[optB88-vdW] Hf2ZrN (hafnium zirconium nitride) [No. 65], ε_[010] = +1.2%, uniaxial: near-Fermi-level density of states (DOS, window half-width ≈ 0.2 eV) = 0.473 states/eV per atom, mean magnitude of the group velocity on the Fermi surface = 3.741 10⁵ m/s
[GGA-PBEsol] Fe3Ga intermetallic [No. 71]: near-Fermi-level density of states (DOS, window half-width ≈ 0.2 eV) = 0.786 states/eV per atom, mean magnitude of the group velocity on the Fermi surface = 2.879 10⁵ m/s, electron spin polarization in an energy window around EF = -21.94 %, largest local magnetic moment (spin contribution) = 2.258 Bohr magnetons [experiment: Fe3Ga (Fm-3m): ordered moment 2.5 μB (for Fe)]
[WC] Ti2Cd intermetallic [No. 139], keeping the Ti2Ir lattice: near-Fermi-level density of states (DOS, window half-width ≈ 0.2 eV) = 0.950 states/eV per atom, mean magnitude of the group velocity on the Fermi surface = 2.856 10⁵ m/s
[WC] La4Sc intermetallic [No. 166], under 1 GPa: near-Fermi-level density of states (DOS, window half-width ≈ 0.2 eV) = 1.676 states/eV per atom